Task: estimate the r2SCAN meta-GGA result for orthorhombic VRhIr [Cmcm].
Answer: volume per atom 13.6 Å^3/atom

Q: What does r²SCAN+rVV10 give for orthorhombic NbC2H6SeCl5 [Cmc2_1]?
A: The volume per atom is 16.9 Å^3/atom.
Experiment gives it a volume of 17.16 Å³/atom (120 K, diffraction).